Calculated properties

According to MACE-MPA-0 (machine-learned potential), a (1 0 0) slab of Ca2Pd2Bi in C2/c (4.9-Å-thick slab) has an E_surf of 0.7 J/m2.
At the HSE level, a neutral H interstitial in IrCo6Ni in P-6m2 (24-atom cell) (remark: doubtful: the run may have ended in a false, metastable or unconverged electronic or spin state) shows a density of electronic states g(E) within roughly 0.4 eV on either side of the Fermi level of 0.231 states/eV per atom, an electron spin polarization in an energy window around EF of -12.78 %, a M_tot per cell of 40.09 Bohr magnetons and a highest spin moment of any atom of 2.135 Bohr magnetons.
At the r²SCAN level, Mo2Ir3Co3 in Amm2 shows a density of electronic states g(E) within roughly 0.4 eV on either side of the Fermi level of 0.608 states/eV per atom, an electron spin polarization in an energy window around EF of -10.31 % and a highest spin moment of any atom of 1.479 Bohr magnetons.
At the GGA-PBEsol level, neutral V_{O} (5-fold site) in Sr6NbO8 in Fm-3m (30-atom supercell) shows a density of electronic states g(E) within roughly 0.4 eV on either side of the Fermi level of 0.416 states/eV per atom.
At the r²SCAN level, PtPdCuSn in I-4m2 shows a lattice constant a of 4.066 Å and a cell length c of 7.459 Å.
At the HSE03 level, ordered MnFeCoSn0.5Si0.5 in P-4m2 shows a calculated energy gap of 0.0 eV.
According to r²SCAN, Y6Ga2Se9S3 in P1 has an enthalpy of formation of -1.9 eV per atom.
According to r²SCAN, La8Ir3 in R-3 has an atomic volume of 33 Å3/atom.
At the HSE level, a (0 0 1) slab of Ca2AsH in P4/nmm (8.1-Å-thick slab) shows an E_surf of 0.6 J/m2.
According to PET-MAD-S 1.6 (machine-learned potential), Sr_{Ba} (9-fold site) in Ba5Al5P in P-6m2 (site fraction 1/15) has a substitution energy E_sub of 0.3 eV.
According to MACE-MPA-0 (machine-learned potential), neutral Cu_{Ni} in Co2NiCu5 in Pmm2 (32-atom cell, μi = μi(pure element)) has a defect formation energy of 0.0 eV.
At the MS0 level, TaNbVGe2 in Pmc21 (remark: doubtful: it includes the strain energy of another functional's geometry) shows an alloy formation enthalpy from the P4/mbm parent compounds TaNb2Ge2 and TaV2Ge2 of 11.77 meV/atom.
At the revTPSS level, Rb2SrZn2S4 in C2/m (remark: doubtful: it includes the strain energy of another functional's geometry) shows an enthalpy of formation of -1.3 eV per atom.
At the HSE level, S_{As} (site 1 of 4) in Ga2Al2B3As7 in I-4m2 (14.3% S doping) shows a calculated highest occupied to lowest unoccupied eigenvalue gap of 0.000 eV.
At the r²SCAN level, Sc3Ta2NbC6 in C2/m shows a density of electronic states g(E) within roughly 0.4 eV on either side of the Fermi level of 0.140 states/eV per atom.
According to GGA-PBEsol, Ni2SiO4 in Fd-3m has a B0 of 223 GPa. In experiments on it, the bulk modulus is 227 GPa (spinel, single crystal, static compression XRD).
According to r2SCAN+SOC, a (11-20) slab of Ta3WC3 in R3m (4.6-Å-thick slab) has a density of electronic states g(E) within roughly 0.2 eV on either side of the Fermi level of 0.437 states/eV per atom.
At the N12 level, a (10-10) slab of Hf3Co2Au3 in P-62m (12.0-Å-thick slab) shows a calculated energy gap of 0.0 eV.
At the optPBE-vdW level, SrPb2SnO in P4/mmm shows a B0 of 49 GPa.
According to LDA, a (10-11) slab of CaO in P63/mmc (8.3-Å-thick slab) has a valence band maximum below the vacuum level of 5.5 eV.
According to rigid-ion Morse (force field), BaZrO3 in R-3c (remark: doubtful) has an atomic volume of 15 Å3/atom. Experimentally, BaZrO3 (Pm-3m) has a volume of 14.73 Å³/atom (diffraction).
According to GGA-PBEsol, a thin film exposing the (11-20) face of Ca2N (thickness ≈ 7 Å, Sr substituted for the outermost Ca) has a mean distance to the closest neighbouring atom of 2.284 Å, a thickness between the outermost atoms of 5.705 Å and a substituent–host NN distance in the slab of 2.303 Å.
At the WC level, Li2YLuF8 in I-4 shows an enthalpy of formation of -3.9 eV per atom.
According to HSE, neutral V_{H} in K4H3F in Pm-3m (32-atom supercell) has a calculated largest energy gap near the Fermi level of 2.825 eV, a calculated highest occupied to lowest unoccupied eigenvalue gap of 1.279 eV, a M_tot per cell of 1 Bohr magnetons and a highest spin moment of any atom of 0.015 Bohr magnetons.